Simulation summary

Formula, Space group, Method, ΔHf [eV per atom], experimental value
Li2PtH4, I4/mmm, r²SCANh, -0.51, -
Hf3Te2S2Br4, "P2/m, no. 10", r²SCAN+rVV10, -1.45, -
K3VO3(OH), P21/m, r²SCAN+U+rVV10, -1.95, -
NiLiO2, "I4_1/amd, no. 141", r²SCAN+U, -1.48, "NiLiO2 (R-3m): formation enthalpy -593.2 kJ/mol, or -1.537 eV/atom (powder, 298 K, high-temperature oxide melt drop solution calorimetry)"
Mo5SiB2, I4/mcm, r²SCAN, -0.42, -
SnLiNa2, "R-3m, no. 166", r²SCAN, -0.22, -
NaSbTe2, "C2/c, no. 15", r²SCAN, -0.54, -
NiRbCl3, "Pm-3m, no. 221", r²SCAN+U, -1.50, -
NiCuTl2Cl6, "Cmcm, no. 63", r²SCAN+U, -0.97, -
OsHfNaH6, "F-43m, no. 216", r²SCAN, -0.28, -
RbB3O5, "Cc, no. 9", r²SCAN, -2.58, -
ZnBa2Se2F2, "P-4m2, no. 115", r²SCANh, -2.75, -
Be2CaGe2, "P4/nmm, no. 129", r²SCAN, -0.31, -
scotlandite (PbSO3), -, GGA-PBE, -1.27, PbSO3 (phase not stated): formation enthalpy -669.9 kJ/mol (298 K)
NiMo2O7, R-3, GGA-PBE, -1.74, -
AuAgZr6, "Pm-3, no. 200", r²SCAN, -0.19, -